compound; symmetry; case; theory; remark; net magnetization [μB per atom]; expt.
GeMn4SiTa2; P4/mmm; -; BEEF-vdW; -; 0.17; -
α-iron; -; -; r2SCAN; -; 2.65; saturation moment per atom 2.22 μB (ground state)
AgCu5Ni2; C2/m; -2% biaxial strain in the (010) plane; HSE06; -; 0.18; -
Co2Ir; I4/mcm; -; HSE06; -; 1.76; -
AlCoNi5; I4mm; -; WC; -; 0.54; -
Cu3NbTi4; P4/mmm; -; PBEsol+SOC; -; 0.26; -
Ir6MnTa; P4/mmm; -; r2SCAN; -; 0.40; -
Co2FeNi4Pt; Pmmm; -; r2SCAN+rVV10; -; 1.27; -
barium iron tantalate; P4/mmm; on the lattice of Sr2FeTaO6; r2SCAN; doubtful: the k-mesh, or the interpolation on it, may be too coarse; 0.47; -
Ta2MoPd9; P4/mmm; +1.2% biaxial strain in the (001) plane; r2SCAN; -; 0.34; -
CoFe2Zr3; P4/mmm; -; PBEsol; -; 0.13; -
Ga3MnNi2; P4/mmm; -; PBEsol; not the ground state; 0.00; -
LiMnC2O6; R-3; -; WC; -; 0.40; -
HfTaNb2Ni4Si8; I4mm; spins ferromagnetic; PBEsol; -; 0.03; -
MnRu3W2; P4/mmm; -; WC; "not the ground state; doubtful"; 0.09; -
C2LiNiO6; R-3; -; AM05; -; 0.10; -
Hg3Mn4S3Te4; R3m; -; PBEsol; -; 1.39; -
FeCo2B; Pnma; +0.5% biaxial strain in the (100) plane; PBEsol; -; 1.11; -
FeO4Pt; Imm2; -; AM05; -; 0.00; -
CoNi4Si3Y2; P-4m2; +2% uniaxial strain along [100]; PBEsol; -; 0.21; -
FeV; P4/mmm; -; PBEsol; -; 0.79; FeV (CuZn type, Pm-3m): saturation moment per atom 0.49 μB (0 K, ordered state)
vanadium(III) bromide; C2/m; spins alternating (001) planes; r2SCAN+D3(BJ); -; 0.00; -
CoFePtNi; P4mm; -; PBEsol; -; 1.41; CoFePtNi (alloy, Fm-3m): saturation moment per atom 1.452 μB (50 K, isothermal magnetization)
CoFeMn2Ni2; P3m1; -; r2SCAN; -; 2.25; -